Computed values

With revPBE0, we obtain for ordered Hg0.4Zn0.6S0.6Te0.4 (R3m) a theoretical direct band gap of 0.601 eV. Calculations on TiGe2O6 (P-31m) (on the lattice of ZrGe2O6) with TASK yield a theoretical direct band gap of 2.878 eV. With HSE06, we obtain for GaAl2NP2 (P3m1) (+0.5% biaxial strain in the (0001) plane) (remark: doubtful: the cell may not be fully relaxed) a theoretical direct band gap of 0.885 eV. With r²SCAN0, we obtain for ordered Sn0.5Ge0.5O2 (I-4m2) a theoretical direct band gap of 4.942 eV. Calculations on NaAlAsH (P63mc) with PBEsol+D3(BJ)-ATM yield a theoretical direct band gap of 2.502 eV. With TASK, we obtain for Ba2Ag5LaSe5S (Cm) (+1% (010) biaxial strain) a theoretical direct band gap of 2.177 eV. With SOGGA, we obtain for MgGa2S3Se (P1) (on the lattice of CdGa2S3Se) a theoretical direct band gap of 2.465 eV. Calculations on MgGeN2 (R-3m) (+3% biaxial strain parallel to (10-10), zero out-of-plane strain) with PBEsol yield a theoretical direct band gap of 2.401 eV. Experimentally, MgGeN2 (Pna21) has a band gap of 4.28 eV (film, optical transmittance). With GW (G₀W₀@HSE06), we obtain for CaSiN2 (I-42d) a theoretical direct band gap of 6.388 eV. In the lab, CaSiN2 (orthorhombic, Pbca) shows an optical gap of 4.16 eV (powder, diffuse reflection spectrum). Calculations on scrutinyite-type SnO2 (+0.8% (001) biaxial strain) with HSE06 yield a theoretical direct band gap of 3.042 eV. Experiment gives SnO2 (Pbcn) a band gap of 3.74 eV (film, optical transmission). With revTPSS, we obtain for ordered In0.2Ga0.4Al0.4As (I-4m2) (uniaxially strained by +3% along [110]) a theoretical direct band gap of 0.644 eV. Calculations on LaScTa2O8 (C2) (-3% biaxial strain parallel to (100), zero out-of-plane strain) with HSE06 yield a theoretical direct band gap of 5.478 eV. Calculations on SrCu2SiS4 (I-42m) (+3.6% (001) biaxial strain) with HISS yield a theoretical direct band gap of 2.785 eV, a strain-induced change in total energy of 12.56 meV per atom and an average in-plane stress (tensile positive) of 2.955 GPa. In the lab, unstrained SrCu2SiS4 (P31) shows a smallest direct gap of 3.4 eV (powder, diffuse reflectance). Calculations on CdBeSSe (P3m1) with HISS yield a theoretical direct band gap of 2.295 eV and a m_h* (harmonic average over directions) of 0.453 m₀. With RS-DDH, we obtain for low quartz (SiO2) a theoretical direct band gap of 10.45 eV. As measured, SiO2 (P42/mnm) has an optical gap of 8.75 eV (single crystal, 290 K, optical absorption threshold). With M05-2X, we obtain for MgZnSSe (P63mc) a theoretical direct band gap of 5.465 eV. With DD-r²SCANH, we obtain for ZnGeO3 (Amm2) a theoretical direct band gap of 5.217 eV. With LDA, we obtain for ordered Mg0.25Zn0.75S0.25Se0.75 (Cm) a theoretical direct band gap of 1.363 eV. Calculations on Rb2AuBr (Cmcm) with CAM-B3LYP yield a theoretical direct band gap of 3.800 eV. Calculations on Mg3Zn4O7 (R3m) (+1% (0001) biaxial strain) with optB88-vdW yield a theoretical direct band gap of 1.371 eV. Calculations on CuGa2AsS2 (I-4m2) with LDA (remark: doubtful: the gap is so narrow that the bands may be crossed or inverted) yield a theoretical direct band gap of 0.055 eV. Calculations on ordered In0.25Ga0.5Al0.25Sb (I-4) (uniaxially strained by +2% along [110]) with r2SCAN yield a theoretical direct band gap of 0.561 eV. With LC-ωPBE, we obtain for Ca2ScIO6 (R3) a theoretical direct band gap of 9.358 eV, an elastic stiffness c11 of 112.4 GPa, an elastic stiffness c12 of 175.7 GPa, an elastic stiffness c13 of 49.70 GPa, an elastic stiffness c33 of 128.6 GPa and an elastic stiffness c44 of 18.60 GPa. With r2SCAN, we obtain for InAl3P3Bi (P3m1) (remark: doubtful: the gap is so narrow that the bands may be crossed or inverted) a theoretical direct band gap of 0.094 eV. With PBEsol, we obtain for MgZrF6 (R-3) a theoretical direct band gap of 6.939 eV. With M06-2X, we obtain for Ca2MgS3 (P-3m1) a theoretical direct band gap of 6.840 eV. Calculations on ordered AlAs0.25Sb0.75 (Amm2) with r2SCAN yield a theoretical direct band gap of 0.877 eV. With mBEEF, we obtain for HfZrPtS6 (P3m1) a theoretical direct band gap of 1.578 eV. With HSE06+D3(BJ), we obtain for ordered Hf0.5Zr0.5S0.75Se1.25 (P3m1) (+3% (0001) biaxial strain) a theoretical direct band gap of 1.607 eV, a strain-induced change in total energy of 19.38 meV per atom and an average in-plane stress (tensile positive) of 4.326 GPa. With evGW@r²SCAN, we obtain for BaHfAs2O8 (C2/m) a theoretical direct band gap of 7.798 eV. Calculations on ordered BaSe0.25Te0.75 (Cmmm) (+0.8% (001) biaxial strain) with PBEsol yield a theoretical direct band gap of 1.464 eV. With r²SCANh, we obtain for Sr2CdO3 (I4/mmm) a theoretical direct band gap of 3.042 eV.